First-principles data

[PET-OMAD-S (machine-learned potential)] rhombohedral PbS4Zn3 [R3m]: volume = 22.1 Å³ per atom
[PBEsol] trigonal O6PbSrTe [P312]: elastic Debye temperature = 334.6 K
[PBEsol] rhombohedral AgMg4Pd2Rh [R-3m], (0001) in-plane biaxial strain of +3%: density of states within about 0.2 eV of the Fermi level = 0.433 states/eV per atom, energy relative to the unstrained cell = 17.95 meV/atom, mean in-plane stress, positive in tension = 5.813 GPa
[PBEsol] HgGa2Te2Se2 [P1]: volume = 28.4 Å³ per atom
[HSE06] triclinic Pt2Se8SnZr [P1], (001) in-plane biaxial strain of +1%: calculated band gap = 1.13 eV
[PBEsol+D3(BJ)] cubic aluminum phosphide [F-43m], keeping the AlAs lattice: mean electronic relative permittivity = 8.666, long-wavelength refractive index (mean over directions) = 2.944, birefringence (extraordinary less ordinary index) = 0.000 [measured: unstrained AlP (sphalerite, F-43m): electronic permittivity = 7.5 (derived from refractive index measurements); unstrained AlP (zincblende, F-43m): refractive index = 3 (298 K)]
[HSE06] hexagonal AlBa6SbSn [P-6] (remark: doubtful: it includes the strain energy of another functional's geometry): formation energy = -0.62 eV per atom
[PBEsol] rhombohedral Cu3Se2 [R32]: volume = 16.2 Å³ per atom [measured: Cu3Se2 (P-421m): volume = 17.54 Å³/atom (diffraction)]